DFT results

According to DFT (r2SCAN), LaCoGe (P4/nmm, No. 129) has a ΔE$_{f}$ of -0.60 eV/atom.

At the r²SCANh level, Ga28As6P21N (R3) shows a theoretical energy gap including spin-orbit interaction of 1.87 eV, a density of 4.49 g cm⁻³ and an E$_{compound}$ − E$_{competing}$ phases of 29 meV per atom.

At the hybrid DFT (HSE06) level, Ca$_{7}$La$_{16}$ZnSn$_{8}$O$_{48}$ (P$\bar{1}$, No. 2) shows a ΔE$_{f}$ of -2.87 eV/atom.

According to DFT (r2SCAN), sodium lanthanum titanate (Cmcm, No. 63) has a density of 5.08 g cm⁻³, an E$_{compound}$ − E$_{competing}$ phases of 15 meV per atom and a cohesive energy (E$_{coh}$) of 6.46 eV/atom.

According to derived from HSE06, and from the study of self-trapping (r²SCAN, with the carrier's self-interaction removed), with any spin-orbit correction, lanthanum orthotellurate (P2$_{1}$, No. 4) has a theoretical electron polaron level relative to the valence band maximum, with any spin-orbit correction to E$_{g}$ of 1.99 eV.

At the DFT (r2SCAN) level, Pd$_{5}$Pb$_{3}$ (Pmmn, No. 59) shows an incompressibility of 114 GPa.

At the r²SCAN+rVV10 level, W$_{15}$Sn$_{2}$Bi$_{3}$ (P4/mmm, No. 123) shows a magnetization M of 0.00 Bohr magnetons per atom.

At the r²SCAN+rVV10 level, Ni$_{23}$Ge$_{6}$Se$_{4}$ (Amm2, No. 38) shows a maximum local magnetic moment of 0.20 μB, a magnetization of 0.00 T and a modulus of the electron spin polarization P(E$_{F}$) of 0.00 %.

According to DFT (r2SCAN), the NiZr$_{7}$Te$_{14}$(10$\bar{1}$0) surface (P$\bar{3}$, No. 147) (slab: large) has a r2SCAN-calculated fluorine adsorption energy ΔE_F of -1.55 eV.

According to DFT (r2SCAN), Zr2CoAl3 (P63/mmc) has a shear modulus G of 94 GPa and a Young's modulus of 225 GPa.

At the DFT (r2SCAN) level, Tl$_{2}$Sc$_{6}$Sb$_{3}$Se$_{6}$ (P$\bar{3}$1m, No. 162) (remark: with spin-orbit coupling) shows an E$_{compound}$ − E$_{competing}$ phases of 51 meV per atom.

At the hybrid DFT (HSE06) level, K$_{2}$Na$_{2}$Bi$_{2}$Si$_{2}$O$_{7}$(CO$_{3}$)$_{2}$ (C2, No. 5) shows a theoretical E$_{g}$^dir of 4.84 eV.

At the DFT (r2SCAN) level, FeGa (R-3m) shows an incompressibility of 130 GPa.

According to hybrid DFT (HSE06), boron arsenide (P6$_{3}$mc, No. 186) has an atomic volume of 13.6 A^3/atom. Experiment gives BAs (F-43m) a volume of 13.63 Å³/atom (diffraction).

At the r²SCAN, harmonic level, HfAl$_{2}$Ge (I4/mmm, No. 139) shows a lowest zone-center optical phonon frequency from r2SCAN (imaginary modes shown as negative) of 91 cm⁻¹, a highest optical phonon frequency at the Gamma point calculated with r2SCAN without LO/TO splitting of 329 cm⁻¹, an ω$_{min}$ at cell-doubling q-points (r2SCAN, negative if imaginary) of 71 cm⁻¹, a max. imag. phonon freq. (r2SCAN, listed as negative, 0 if none) of 0 cm⁻¹, a max. phonon freq. (r2SCAN) of 372 cm⁻¹ and a ⟨ω$_{ph}$⟩ (r2SCAN) of 196 cm⁻¹.

According to DFT (r2SCAN), NaH2PO4 (P21/c) has a ΔE$_{f}$ of -1.92 eV/atom. As measured, NaH2PO4 (P21/c) has a formation enthalpy of -1536.8 kJ/mol, or -1.991 eV/atom (298 K).

At the DFT (r2SCAN) level, Ti3Mo4 (R-3m) shows a density of 7.92 g cm⁻³, an E$_{compound}$ − E$_{competing}$ phases of 28 meV per atom, a cohesive energy (E$_{coh}$) of 5.33 eV/atom and a total density of states (TDOS) at E$_{F}$ of 1.19 per eV per atom.

At the DFT-PBEsol level, Zr$_{5}$Cd$_{4}$SnB$_{8}$ (R3m, No. 160) shows an average surface energy of the equilibrium crystal shape of 1.32 J m-2, a dominant facet family's share of the equilibrium crystal shape (ECS) area of 56 %, a degree of flatness of the equilibrium particle shape of 3.1, a Wulff shape elongation of 1, a degree of sphericity of the equilibrium crystal habit of 0.76 and an E$_{f}$ of a 5 nm nanoparticle of -0.575 eV/atom.

At the DFT (r2SCAN) level, a dilute Cu solute in δ-WN (P-6m2) shows a dilute heat of solution of Cu of -0.96 eV, a dissolution energy of copper at saturation of -0.96 eV, a change in supercell volume due to one Cu atom of -1.4 Å^3 and a change in heat of solution ΔH$_{sol}$ on going from the elemental reference to saturation of 0.00 eV.

According to DFT (r2SCAN), NaPtGa$_{2}$ (R$\bar{3}$m, No. 166) has a shear modulus G of 23 GPa and a Young's modulus of 58 GPa.

According to hybrid DFT (HSE06), Gd$_{3}$Si$_{6}$N$_{11}$ (P4bm, No. 100) has a theoretical E$_{g}$^dir of 4.14 eV and a theoretical energy gap including spin-orbit interaction of 3.97 eV.

According to DFT (r2SCAN), RbTlCa$_{6}$Nb$_{16}$O$_{32}$ (P2, No. 3) has a density of 5.66 g cm⁻³, an E$_{compound}$ − E$_{competing}$ phases of 33 meV per atom, a cohesive energy (E$_{coh}$) of 6.53 eV/atom and a total density of states (TDOS) at E$_{F}$ of 0.08 per eV per atom.

According to DFT (r2SCAN), Rh$_{3}$In$_{5}$GaTe (Fmm2, No. 42) has an atomic volume of 20.2 A^3/atom.

According to DFT (r2SCAN), Mn3Al2B2 (Cmmm) has a magnetization M of 0.00 Bohr magnetons per atom.

According to HSE06, as a correction to r²SCAN+rVV10, the (110) surface of Mg2GaPN4 (Pmn21) has an IP (HSE06, most stable facet) of 5.01 eV and a HSE06 electron affinity of 0.92 eV.

According to DFT (r2SCAN), Pd$_{5}$ZnSe (P4/mmm, No. 123) has a ΔE$_{f}$ of -0.34 eV/atom.

According to DFT (r2SCAN), BaO3 (Aea2) has a density of 4.59 g cm⁻³, an E$_{compound}$ − E$_{competing}$ phases of 103 meV per atom and a cohesive energy (E$_{coh}$) of 4.11 eV/atom.

According to DFT (r2SCAN), CsKNa$_{2}$Li$_{12}$Si$_{4}$O$_{16}$ (I4/m, No. 87) has a shear modulus G of 43 GPa and a Young's modulus of 108 GPa.

According to RPA, on RPBE's structures, the CrB-type nickel monoboride(010) surface (sites: 2) has a hydrogen adsorption energy in the random phase approximation of 0.03 eV, a RPA adsorption energy of CO of -0.70 eV and a ΔE_H* − ΔE_CO* at the RPA level of 0.73 eV.

At the r²SCAN+rVV10 level, La3SiBr2 (I4/mmm) shows a magnetization M of 0.00 Bohr magnetons per atom.

According to DFT (r2SCAN), NdNiAl (P$\bar{6}$2m, No. 189) has a transport spin polarization (negative if minority spins dominate) of 0.00 %, a lowest Drude plasma frequency in any crystal direction of 2.45 eV, a maximum directional plasma frequency ω$_{p}$,max of 4.03 eV, a ρ × λ of 18.1 10⁻¹⁶ Ω m², a product of bulk resistivity and mean free path along the most favourable axis of 10.8 10⁻¹⁶ Ω m² and a ρ$_{0λ}$ along the worst transport axis of 27.2 10⁻¹⁶ Ω m².

At the DFT (r2SCAN) level, VMnCo$_{2}$ (Fm$\bar{3}$m, No. 225) shows a r.m.s. velocity on the Fermi surface of 3.19 10⁵ m/s, a ħω_p,a of 3.84 eV, a plasma frequency along the b axis of 3.84 eV and a ħω_p,c of 3.84 eV.